DFT results

With GGA-PBEsol, we obtain for Nb3Al5 [Pmmm, No. 47] (+0.75% (001) biaxial strain) an average volume per atom of 16 Å3/atom.

With HSE06@PBE, we obtain for MgZnO2 [P3m1, No. 156] (P3m1 site ordering, fraction of unlike pairs = 17%) a theoretical E_g of 3.2 eV. In experiments on MgZnO2 (alloy, P63mc), the band gap is 4.5 eV (film).

With HSE06@PBE, we obtain for HfZrSe4 [C2/m, No. 12] (+1.5% (100) biaxial strain) (remark: doubtful: the step to a band edge, which was taken from another method's bands, may not hold here) a theoretical E_g of 1.0 eV.

With SevenNet-l3i5 (machine-learned potential), we obtain for InGa3Al2N6 [Pm] a bulk modulus K of 163 GPa.

Calculations on SrVSb2 [I4/mmm] with GGA-PBEsol yield an electronic density of states near the Fermi level (within about 0.2 eV) of 0.677 states/eV per atom and a maximum local spin moment of 1.271 μ_B.

Calculations on Co3ZnF8 [P2/m, No. 10] (uniaxial strain ε = +3% along [010]) with PET-OMat-S (machine-learned potential) yield an average volume per atom of 12 Å3/atom.

Calculations on CaCu5-type LaNi5 with GGA-PBEsol yield a density ρ of 8.751 g/cm3, a ⟨d_NN⟩ of 2.490 Å, a unit cell dimension a of 4.914 Å, a lattice parameter c of 3.923 Å and a mean bond length between the La site and its 18 nearest neighbours of 3.042 Å. As measured, it has a density of 8.3 g/cm³ (298 K, as-cast) and a = 5.031, c = 3.982 Å (CaCu5 type, powder, secondary phase in two-phase alloy, XRD Rietveld refinement).

Calculations on Pb3GeSn2 [P3m1, No. 156] with GGA-PBEsol yield an average volume per atom of 36 Å3/atom.

With SevenNet-l3i5 (machine-learned potential), we obtain for Li4Mg2PbSn [R-3m, No. 166] an E_f of -0.3 eV/atom.

With LDA, we obtain for MnAu2 [I4/mmm, No. 139] a magnetic moment of 1.3 μ_B/atom. Experiment gives it a saturation moment per atom of 1.13 μB (tetragonal, in a saturating field, field-induced ferromagnetic state, fields up to 300 kOe, pulsed-field magnetization).

Calculations on LiNbO3-type MgTiO3 with MACE-MPA-0 (machine-learned potential) yield a minimum optical phonon frequency ω_min at the Γ point (imaginary modes negative) of 227.1 1/cm.

Calculations on Mn3Co3Ga2 [R-3m, No. 166] (-1.2% (0001) biaxial strain) with GGA-PBE (remark: doubtful) yield an average volume per atom of 12 Å3/atom.

With vdW-DF-cx, we obtain for Sc2Cl3Br3 [R3, No. 146] a theoretical lowest direct bandgap of 3.127 eV.

Calculations on LuFe6Ge3Si3 [P-6m2, No. 187] (FM state) with GGA-PBEsol yield a unit cell dimension a of 4.936 Å, a lattice parameter c of 7.805 Å, a density ρ of 8.188 g/cm3 and a ⟨d_NN⟩ of 2.426 Å.

With r²SCAN, we obtain for Ge2Si3 [C2/m, No. 12] (-2% (001) biaxial strain) an average volume per atom of 20 Å3/atom.

With PET-MAD-S 1.6 (machine-learned potential), we obtain for β-Li3PO4 (+1.5% (100) biaxial strain) an energy difference ΔE with respect to the unstrained lattice of 1.925 meV atom⁻¹ and an average in-plane stress (tensile positive) of 2.114 GPa.

Calculations on Al2SeS [R3m] (at 4.5 GPa) with MACE-MPA-0+D3(BJ) (machine-learned potential) yield an average volume per atom of 21 Å3/atom.

Calculations on Li4H4SeSO10 [P1, No. 1] (uniaxial strain ε = +0.5% along [100]) with GGA-PBEsol yield a longest Li–neighbour distance in the first coordination sphere of 1.990 Å and an average transverse strain of -0.127 %.

Calculations on CoPtFe2 [Pmmm, No. 47] with GGA-PBEsol yield an E_f of -0.1 eV/atom.

Calculations on SnGe4Se5 [I4/mmm, No. 139] with MACE-MPA-0 (machine-learned potential) yield an average volume per atom of 24 Å3/atom.

Calculations on TiBiFe2O6 [R3] with GGA-PBEsol yield a unit cell dimension a of 5.270 Å, a lattice parameter c of 14.06 Å, a density ρ of 6.846 g/cm3 and a ⟨d_NN⟩ of 1.984 Å.

Calculations on CPb3 [P-4m2, No. 115] with GGA-PBE yield a density ρ of 9.232 g/cm3, a ⟨d_NN⟩ of 2.576 Å, a unit cell dimension a of 3.669 Å, a lattice parameter c of 8.467 Å and a mean bond length between the C site and its 4 nearest neighbours of 2.312 Å.

With MACE-MPA-0 (machine-learned potential), we obtain for HfZr2TiO8 [I-42m, No. 121] (-3% (110) biaxial strain) a minimum optical phonon frequency ω_min at the Γ point (imaginary modes negative) of 43.67 1/cm.

Calculations on CdCl2-type NiCl2 [R-3m, No. 166] (-1% (0001) biaxial strain) with PBE+D3(BJ) yield a strain perpendicular to the (0001) plane of 0.660 %.

Calculations on AlB2N3 [Imm2, No. 44] (+1.5% [010]/[001] shear strain) with GW (G0W0@PBEsol) yield a theoretical lowest direct bandgap of 4.826 eV.

Calculations on FeB-type HfSi with GGA-PBE yield a density ρ of 10.00 g/cm3, a ⟨d_NN⟩ of 2.591 Å, a unit cell dimension a of 6.895 Å, a unit-cell parameter b of 3.793 Å, a lattice parameter c of 5.246 Å and a mean bond length between the Hf site and its 7 nearest neighbours of 2.758 Å. In experiments on it, the density is 10.27 g/cm³ (FeB type) and a = 6.889, b = 3.772, c = 5.223 Å (diffraction, on the paper's own axes).

Calculations on Li2BiNbO6 [R-3, No. 148] with GGA-PBE yield a theoretical E_g of 1.3 eV.

Calculations on ScRh [Pm-3m] (on the lattice of YRh) with r²SCAN yield a bulk modulus K of 59 GPa.

With MACE-MPA-0 (machine-learned potential), we obtain for FeCo2Ni4Au [Pmm2] a bulk modulus K of 188 GPa.

Calculations on ceria (CeO2) [Fm-3m, No. 225] (uniaxial strain ε = -1% along [110]) with GGA-PBE yield an energy difference ΔE with respect to the unstrained lattice of 0.723 meV atom⁻¹ and a uniaxial tensile stress (negative in compression) of -1.615 GPa.

Calculations on GaIn4N5 [R3m, No. 160] with PET-OMat-S (machine-learned potential) (remark: without LO-TO splitting) yield a maximum zone-center phonon frequency (no LO-TO splitting) of 616 1/cm.

Calculations on Hf2ZrC3 [I4/mmm, No. 139] with GGA-PBE yield an E_f of -1.0 eV/atom.